First-principles data

compound	symmetry	system	lab value	functional	result
GeP2Zn	#33	-	GeP2Zn (I-42d): formation enthalpy -0.251 eV/atom	HSE06	ΔE_f -0.27 eV/atom
F5RbTi	#74	-	-	r²SCAN	ΔE_f -3.57 eV/atom
AlFeN2	#115	-	-	r²SCAN	ΔE_f -0.83 eV/atom
CdGeP2	#33	-	CdGeP2 (I-42d): volume 22.15 Å³/atom (diffraction)	r²SCAN	average volume per atom 22.5 Å3/atom
alpha-SSn (100)	#62	-	-	r2SCAN+rVV10	surface energy σ 0.27 J/m^2
Ta2Mo4C3N3	Cm	-	-	r²SCAN	shear modulus G 263 GPa; elastic modulus 636 GPa
Cd2CuZr6	#189	-	-	GGA-PBEsol	average volume per atom 20.7 Å3/atom
CaCoGdNi3 (11-20)	#160	-	-	r²SCAN	surface energy σ 1.42 J/m^2
NaLi3Cu2Sn2	I-42d	-	-	r²SCAN	ΔE_f -0.24 eV/atom
Ag2Se4TiZn	#121	temperature: 600, bands: hse06, carriers: holes, doping: 19	-	AMSET without the carriers' screening of phonons (r2SCAN's bands fitted to HSE06's, with spin-orbit coupling)	Seebeck coefficient calculated with AMSET at 600 K and a hole concentration of 10¹⁹ cm⁻³ 463 μV K⁻¹; peak thermoelectric power factor (PF) for holes calculated with AMSET at 600 K 7.6 μW/(cm K²); doping-optimised p-type AMSET power factor along the most favourable axis at 600 K 11.3 μW/(cm K²); AMSET p-type PF_best/PF_worst at 600 K and the optimal doping for the best axis 42.4; maximum p-type thermoelectric figure of merit at 600 K (assumed κ_L) 0.38
KCuZnAs	R3m	-	-	r2SCAN+rVV10	average volume per atom 23.1 Å3/atom
Cu3Mn	#221	-	-	r2SCAN, at 300 K with vibrations	mean atomic volume at T = 300 K (r²SCAN, lattice vibrations included) 12.59 Å3/atom